Calculated properties

Sn2PbSSe2 (No. 164) by PET-MAD-S 1.6 (machine-learned potential) (remark: without LO-TO splitting) -> top optical phonon 179 cm-1
Ga3La2Mg (No. 123) by PET-OMat-S (machine-learned potential) -> elastic constant C44 40.02 GPa, Poisson's ratio (Hill average) 0.281
CGe2 (No. 141) by vdW-DF-C09 -> density of states within about 0.2 eV of the Fermi level 0.108 states/eV per atom
KSe (No. 71) by HSE06 -> calculated band gap 1.95 eV
elpasolite LuNaCs2F6 by HSE06 -> volume 18.7 Å³/atom
CdMgSSe (No. 156), (0001)-plane biaxial strain: +3%, cell clamped out of plane by HSE06 -> calculated band gap 2.19 eV
Al3Cu2 (No. 164) by r2SCAN -> bulk modulus 118 GPa
CaCd3Zn (I4mm) by AM05 -> density of states within about 0.2 eV of the Fermi level 0.467 states/eV per atom
SOCl2 (No. 11), pressure: 1 GPa by rVV10 -> calculated band gap 2.78 eV
Ni5Ge (No. 65), cell parameters taken from Ni5Si by r2SCAN -> density of states within about 0.2 eV of the Fermi level 0.823 states/eV per atom, spin polarisation near the Fermi level -54.61 %, largest spin moment on one atom 0.461 μB
PdCa4 (No. 221) by HISS -> Poisson's ratio (Hill average) 0.246, longitudinal speed of sound in a polycrystal 4.373 km/s, transverse speed of sound in a polycrystal 2.539 km/s, elastic Debye temperature 248.9 K
La4Se3O4 (No. 38), (010)-plane biaxial strain: -2.4%, cell clamped out of plane by HSE06 -> calculated smallest direct gap 1.892 eV; vs lab value: unstrained La4Se3O4 (Amm2): optical gap = 1.9 eV (roughly, at an unstated temperature, by diffuse reflectance)
TiLaO (No. 129) by HSE06 -> lowest optical phonon at the zone centre (negative if imaginary) 95.38 cm⁻¹
LaCaN4 (No. 5) by HSE06 (remark: doubtful: it includes the strain energy of another functional's geometry) -> energy of formation -0.55 eV/atom
Ga2Ag2Se3Te (No. 160) by rev-vdW-DF2 -> density of states within about 0.2 eV of the Fermi level 0.463 states/eV per atom
Sn2SSeTe2 (No. 156) by optB88-vdW -> lowest optical phonon at the zone centre (negative if imaginary) 23.62 cm⁻¹
BiYCd2O6 (No. 146) by vdW-DF3-opt2 -> volume 14.1 Å³/atom
Al5CoLa (No. 123), pressure: 6 GPa by MACE-MPA-0 (machine-learned potential) -> volume 17.4 Å³/atom
Ru2Si (No. 225) by LDA -> volume 14.1 Å³/atom
In3S (R-3m) by LAK -> energy of formation -0.33 eV/atom
GaYH6 (No. 166), -1% biaxial strain parallel to (0001) by HSE06 -> calculated band gap 0.00 eV
Li2RbF3 (No. 71) by LDA -> calculated smallest direct gap 7.619 eV
ZnCdMg6Se8 (No. 123) by HSE06 -> volume 20.6 Å³/atom
Al2S3 (No. 148) by PBEsol0 -> calculated band gap 3.84 eV; vs lab value: Al2S3 (P61): band gap = 4.1 eV
PbK2Se2O8 (No. 166), -1.6% biaxial strain parallel to (11-20) by HSE06 -> calculated smallest direct gap 5.699 eV
Al5P3Sb2 (No. 119) by r²SCAN+D4 -> energy of formation -0.47 eV/atom
V2Te (I4/mmm) by PBEsol (remark: doubtful: two programs disagree under PBEsol) -> Drude plasma energy (along c) 4.304 eV, resistivity times mean free path, ρλ (along c) 11.22 10⁻¹⁶ Ω m²
Cd5ZnSeS3Te2 (Cm), -1% biaxial strain in the (010) plane by PBEsol -> energy relative to the unstrained cell 1.309 meV/atom, mean in-plane stress, positive in tension -0.763 GPa
ZnCsP (No. 194) by MACE-MPA-0 (machine-learned potential) -> volume 29.8 Å³/atom
tetragonal LaVO4 (I41/amd), at 1.5 GPa by PBEsol -> static permittivity 12.1
Sn2BiKO6 (No. 99) by PBEsol -> lowest optical phonon at the zone centre (negative if imaginary) -78.04 cm⁻¹
K2Cs2OCl2 (No. 139) by HSE06 -> energy of formation -1.62 eV/atom